Calculations on ReNpB4 [Cmmm] with r²SCAN yield a max. atomic moment of 2.97 μ_B, a J_s of 0.00 T, an absolute DOS spin polarization at E_F of 0.0 % and an energy by which FM order is favored over the best competing order of -18 meV per magnetic atom.
With r2SCANh, we obtain for ordered Ge0.5Si0.5O2 [P-421m] a calculated minimum direct band gap of 6.37 eV, a theoretical density of 2.97 g cm⁻³ and a formation energy with respect to competing phases of 63 meV atom⁻¹.
With r2SCAN+U, we obtain for Mn2Mg12GeO16 [I4/mmm] a magnetic moment of 0.00 Bohr magnetons per atom.
Calculations on TaTlCl6 [C2/c] with PBE yield a calculated minimum direct band gap of 2.72 eV.
With r²SCAN, we obtain for CuZr5Sb3 [P63/mcm] an energy released on H2 uptake of 0.85 eV per molecule and a H2 mass uptake (step 1) of 0.46 %.
Calculations on BiTi5Sb4 [P-3m1] with r²SCAN yield an E_form of -0.50 eV atom⁻¹.
With r2SCAN+U, we obtain for CrSO4F [P4/n] a magnetic moment of 0.00 Bohr magnetons per atom.
Calculations on Ag2HgSnS4 [P2/m] with r2SCAN+rVV10 yield an E_form of -0.25 eV atom⁻¹.
With r²SCAN, we obtain for Cs2FeH5 [Cm] a theoretical density of 3.82 g cm⁻³, a formation energy with respect to competing phases of 5 meV atom⁻¹ and an E_coh of 2.34 eV atom⁻¹.
With r2SCAN+rVV10, we obtain for Tl4CsBr5 [P4/mmm] a magnetic moment of 0.00 Bohr magnetons per atom.
With r²SCAN, we obtain for Ta2S3 [P-31m] a theoretical density of 8.45 g cm⁻³, an E_coh of 6.14 eV atom⁻¹ and a D(E_F) of 0.25 per eV per atom.
Calculations on MoFeO3 [Pnma] with r2SCAN+U yield a theoretical density of 6.08 g cm⁻³ and a formation energy with respect to competing phases of 69 meV atom⁻¹.
With PBEsol, we obtain for Bi2BaO4 [C2/m] a magnetic moment of 0.00 Bohr magnetons per atom.
Calculations on RuP3 [P-1] (temperature: 900, doping: 20) with scattering in proportion to the density of states in r2SCAN with spin-orbit coupling yield an n-type Seebeck coefficient S (n = 10²⁰ cm⁻³, T = 900 K, scattering rate ∝ DOS) of -229 μV K⁻¹ and a Seebeck coefficient α at 900 K for 10²⁰ cm⁻³ hole doping with relaxation time τ ∝ 1/DOS of 302 μV K⁻¹.
Calculations on CuLiS [P-42m] with r²SCAN yield a mean atomic volume of 16.8 Å³ per atom.
Calculations on CoZnSi2O6 [C2/c] with r2SCAN+U yield a mean atomic volume of 11.0 Å³ per atom.
With r2SCAN+U, we obtain for Ca3Mn4Sc2O11 [Cm] (remark: the magnetic order is undecided) a max. atomic moment of 4.17 μ_B, a J_s of 0.10 T and an energy by which FM order is favored over the best competing order of -12 meV per magnetic atom.
Calculations on CuTcKH9 [P-6m2] with r²SCAN yield a magnetic moment of 0.00 Bohr magnetons per atom.
Experiment gives CaFeO3 (Pnma) an ordered moment of 3.5 μB (for Fe, the larger of two Fe moments, in a spiral model, at 15 K, by neutron diffraction, on a powder). With r2SCAN+U, we obtain for CaFeO3 [Imma] a max. atomic moment of 3.48 μ_B, a J_s of 0.87 T and an absolute DOS spin polarization at E_F of 100 %.
Calculations on Cr2LiAs2 [P-4m2] with r²SCAN yield a magnetic moment of 1.40 Bohr magnetons per atom.
With r²SCAN, we obtain for Na2SiSe3 [Cc] a modulus of rigidity of 9.5 GPa and an E of 25 GPa.
With r²SCAN, we obtain for Zr5CdPb3 [P63/mcm] a theoretical density of 9.66 g cm⁻³, a formation energy with respect to competing phases of -12 meV atom⁻¹, an E_coh of 4.57 eV atom⁻¹ and a D(E_F) of 0.67 per eV per atom.
With r²SCAN, we obtain for Fe(OH)2 [P-3m1] a magnetic moment of 0.00 Bohr magnetons per atom.
With an optimally tuned hybrid with spin-orbit coupling, we obtain for LiCsAs2O6 [P1] a calculated electronic band gap of 6.96 eV.